At the PET-OMat-S (machine-learned potential) level, LiFeS₂ (lithium iron sulfide) (No. 12) (remark: not the ground state) shows a bulk modulus B of 81 GPa.
According to PBEsol, CaScGaC₂ (calcium scandium gallium carbide) (No. 115) has a volume per atom of 16 A^3/atom.
According to HSEsol, alpha-Si₃N₄ (No. 159) (pressure: 1.5 GPa) has a calculated E_g of 6.0 eV. In the lab, Si3N4 (P31c) at ambient pressure shows an optical gap of 5.6 eV (powder, diffuse reflectance edge).
According to PBE, Sr2TiSnO6 (P4/m) has a lattice parameter a of 5.652 Å, a cell parameter along the c axis of 4.074 Å, a calculated density of 5.586 g/cc, a mean NN distance of 2.126 Å, a shortest bond length from Ti to its first coordination sphere of 1.967 Å and a maximum distance from Ti to its first-shell neighbors of 2.037 Å.
At the revPBE level, CoNi₂Al₃ intermetallic (No. 10) shows a calculated E_g of 0.0 eV.
At the PET-MAD-S 1.6 (machine-learned potential) level, Ge6 Pb1 Si5 (No. 156) shows a volume per atom of 23 A^3/atom.
According to revPBE, hexagonal WO₃ (No. 191) has a polycrystalline shear wave velocity of 4.237 km s⁻¹ and a Debye temperature derived from elastic moduli of 560.2 K. As measured, WO3 (phase not stated) has a Debye temperature of 380 K (1 to 55 K, calorimetric, heat capacity).
At the PET-OMat-S (machine-learned potential) level, L10 NiFe (P4/mmm) shows a volume per atom of 11 A^3/atom. As measured, it has a volume of 11.49 Å³/atom (diffraction).
At the LDA level, cassiterite (SnO₂) (remark: doubtful) shows a static dielectric constant of 12. Experiment gives it a static permittivity of 9 (ceramic).
According to PBE, Al2 B1 N4 Y1 (No. 6) (with the lattice vectors of ScAl₂BN₄) has an electron effective mass m* of 0.65 m₀.
At the PBEsol level, a sheet of As2 Ge3 P4 Si3 (in-plane ε_xx = ε_yy = +1%) (remark: doubtful) shows an electron affinity of 4.0 eV.
According to PBEsol, WMoO₆ (tungsten molybdenum oxide) (No. 103) (-2.4% biaxial (001) strain at constant perpendicular cell length) has a lowest zone-center optical phonon frequency (negative if imaginary) of -95.96 cm-1.